Computed values

Compound & Space group & Functional & Remark & Result & observed \\
\hline
CaAgAs & P63mc & SevenNet-l3i5 (machine-learned potential) & - & elastic modulus C$_{44}$ 25.74 GPa; VRH Poisson's ratio 0.312; isotropic aggregate V$_{P}$ 3.939 km s⁻¹; transverse acoustic velocity v$_{T}$ in polycrystalline form 2.060 km s⁻¹; Debye temperature from elastic wave velocities 242.7 K & CaAgAs (P-62m): Debye temperature = 278 K (single crystal, calorimetric, low-temperature Cp/T fit with T^3 and T^5 terms) \\
hexagonal Sc$_{3}$Zn$_{4}$Si$_{2}$ & P-62m & PET-OMAD-S (machine-learned potential) & - & elastic modulus C$_{44}$ 85.99 GPa; VRH Poisson's ratio 0.230; isotropic aggregate V$_{P}$ 5.929 km s⁻¹; transverse acoustic velocity v$_{T}$ in polycrystalline form 3.513 km s⁻¹; Debye temperature from elastic wave velocities 458.6 K & - \\
tetragonal Sc$_{5}$HfMn$_{4}$ & P4/mmm & PET-OMat-S (machine-learned potential) & doubtful: it relaxed to a cell whose proportions differ from the given one's by over 8% & elastic modulus C$_{44}$ 54.84 GPa; VRH Poisson's ratio 0.217; isotropic aggregate V$_{P}$ 3.807 km s⁻¹; transverse acoustic velocity v$_{T}$ in polycrystalline form 2.288 km s⁻¹; Debye temperature from elastic wave velocities 284.9 K & - \\
tetragonal Sr$_{2}$VInAl$_{2}$S$_{8}$ & P-42m & HSE06 hybrid DFT & - & elastic modulus C$_{44}$ 14.09 GPa; maximum local spin moment 1.840 Bohr magnetons; VRH Poisson's ratio 0.274; isotropic aggregate V$_{P}$ 4.406 km s⁻¹; transverse acoustic velocity v$_{T}$ in polycrystalline form 2.458 km s⁻¹; Debye temperature from elastic wave velocities 279.0 K & - \\
LaVS4 & I41/a & PET-OMAD-S (machine-learned potential) & - & elastic modulus C$_{44}$ 13.39 GPa; VRH Poisson's ratio 0.371; isotropic aggregate V$_{P}$ 4.361 km s⁻¹; transverse acoustic velocity v$_{T}$ in polycrystalline form 1.974 km s⁻¹; Debye temperature from elastic wave velocities 233.3 K & - \\
Co2Cu5 & R-3m & PET-OMat-S (machine-learned potential) & - & elastic modulus C$_{44}$ 48.06 GPa; VRH Poisson's ratio 0.331; isotropic aggregate V$_{P}$ 5.123 km s⁻¹; transverse acoustic velocity v$_{T}$ in polycrystalline form 2.576 km s⁻¹; Debye temperature from elastic wave velocities 380.9 K & - \\
MgBeSi2As4 & I-4 & MACE-MPA-0 (machine-learned potential) & - & elastic modulus C$_{44}$ 43.94 GPa; VRH Poisson's ratio 0.303; isotropic aggregate V$_{P}$ 5.537 km s⁻¹; transverse acoustic velocity v$_{T}$ in polycrystalline form 2.945 km s⁻¹; Debye temperature from elastic wave velocities 350.9 K & - \\
tetragonal La$_{2}$Pd$_{4}$P$_{3}$ & I-4m2 & MACE-MPA-0 (machine-learned potential) & - & elastic modulus C$_{44}$ 31.77 GPa; VRH Poisson's ratio 0.350; isotropic aggregate V$_{P}$ 4.546 km s⁻¹; transverse acoustic velocity v$_{T}$ in polycrystalline form 2.184 km s⁻¹; Debye temperature from elastic wave velocities 273.5 K & - \\
Ti2IrGa3 & R-3m & PET-OMat-S (machine-learned potential) & - & elastic modulus C$_{44}$ 93.33 GPa; VRH Poisson's ratio 0.272; isotropic aggregate V$_{P}$ 5.358 km s⁻¹; transverse acoustic velocity v$_{T}$ in polycrystalline form 3.000 km s⁻¹; Debye temperature from elastic wave velocities 398.2 K & - \\
cubic Fe$_{8}$Co$_{4}$SiGe$_{3}$ & P-43m & r2SCAN meta-GGA & - & elastic modulus C$_{44}$ 143.5 GPa; maximum local spin moment 2.901 Bohr magnetons; VRH Poisson's ratio 0.304; isotropic aggregate V$_{P}$ 5.963 km s⁻¹; transverse acoustic velocity v$_{T}$ in polycrystalline form 3.162 km s⁻¹; Debye temperature from elastic wave velocities 468.1 K & - \\
CuAsN2 & I-42d & DFT (PBEsol) & - & elastic modulus C$_{44}$ 86.09 GPa; VRH Poisson's ratio 0.321; isotropic aggregate V$_{P}$ 6.455 km s⁻¹; transverse acoustic velocity v$_{T}$ in polycrystalline form 3.314 km s⁻¹; Debye temperature from elastic wave velocities 495.3 K & - \\
CoCu7 & Fm-3m & DFT (PBEsol) & not the ground state & elastic modulus C$_{44}$ 98.63 GPa; maximum local spin moment 1.017 Bohr magnetons; VRH Poisson's ratio 0.337; isotropic aggregate V$_{P}$ 5.235 km s⁻¹; transverse acoustic velocity v$_{T}$ in polycrystalline form 2.594 km s⁻¹; Debye temperature from elastic wave velocities 387.6 K & - \\
Sc5Cu4Al & P4/mmm & PET-OMat-S (machine-learned potential) & - & elastic modulus C$_{44}$ 55.73 GPa; VRH Poisson's ratio 0.304; isotropic aggregate V$_{P}$ 5.300 km s⁻¹; transverse acoustic velocity v$_{T}$ in polycrystalline form 2.812 km s⁻¹; Debye temperature from elastic wave velocities 359.3 K & - \\
K5AgO2Se & P4/mmm & PET-MAD-S 1.6 (machine-learned potential) & - & elastic modulus C$_{44}$ 2.69 GPa; VRH Poisson's ratio 0.369; isotropic aggregate V$_{P}$ 3.689 km s⁻¹; transverse acoustic velocity v$_{T}$ in polycrystalline form 1.679 km s⁻¹; Debye temperature from elastic wave velocities 185.2 K & - \\
tetragonal HfTiCoIn & P4mm & PET-OMat-S (machine-learned potential) & - & elastic modulus C$_{44}$ 22.82 GPa; VRH Poisson's ratio 0.402; isotropic aggregate V$_{P}$ 3.928 km s⁻¹; transverse acoustic velocity v$_{T}$ in polycrystalline form 1.593 km s⁻¹; Debye temperature from elastic wave velocities 206.9 K & - \\
tetragonal Sr$_{3}$ZrFe$_{2}$O$_{9}$ & P4/mmm & SevenNet-l3i5 (machine-learned potential) & - & elastic modulus C$_{44}$ 63.76 GPa; VRH Poisson's ratio 0.282; isotropic aggregate V$_{P}$ 6.674 km s⁻¹; transverse acoustic velocity v$_{T}$ in polycrystalline form 3.678 km s⁻¹; Debye temperature from elastic wave velocities 518.3 K & - \\